Computed values

## lithium silver selenide LiAg3Se2 [C2/m, #12]
PBEsol results
theoretical band gap: 0.00 eV

## BiS3Sb [R3m, #160], freestanding sheet, 2 layers
LDA results
remark: doubtful
EA: 5.47 eV

## Mg3Ag4In [R-3m], Au substituting for Ag (14-fold site), 1 in 16
r2SCAN results
mean density of states in a window of roughly ±0.4 eV centred on E_F: 0.251 states/eV per atom

## strontium calcium osmium hydride SrCaOsH6 [F-43m, #216], (1 1 0) surface, 10.4 Å film
PET-OMAD-S (machine-learned potential) results
γ_surf: 0.66 J/m^2

## ordered Cd0.5Zn0.5O [P3m1, #156]
MACE-MPA-0 (machine-learned potential) results
heat of formation: -1.31 eV atom⁻¹

## rock-salt RbH [Fm-3m]
PBEsol results
⟨ε_∞⟩: 2.957

## 2H-WTe2 [P63/mmc], sheet, 2 layers
PBE+rVV10L results
ionization energy: 4.70 eV

## ordered Hg0.5Zn0.5SO4 [Pm, #6]
SevenNet-l3i5 (machine-learned potential) results
heat of formation: -1.18 eV atom⁻¹

## F6GeK2 [P-3m1, #164]
PET-MAD-S 1.6 (machine-learned potential) results
volume: 13.9 Å3/atom
observed: volume 14.13 Å³/atom (diffraction)

## ordered GaTeCl0.5I0.5 [P2/m, #10]
PBE+D3(BJ) results
heat of formation: -0.65 eV atom⁻¹

## ordered In0.5Al0.5N [I-42d, #122]
r2SCAN results
a-axis length: 4.707 Å
cell length c: 9.183 Å

## Ge6Se7S5 [P1]
MACE-MPA-0 (machine-learned potential) results
remark: doubtful: it relaxed to a cell whose proportions differ from the given one's by over 8%
heat of formation: -0.30 eV atom⁻¹